When BaAg2GeSe4 (space group I222, #23) is calculated with r2SCAN+rVV10, the average volume per atom is 26 Å3/atom. In experiments on it, the volume is 26.44 Å³/atom (diffraction). We ran r2SCAN+rVV10 and r2SCAN on C4H9NaO7 (space group P-1, #2) and found that its electron Fröhlich coupling constant is 7.65 and its mean polar LO phonon energy is 54 meV.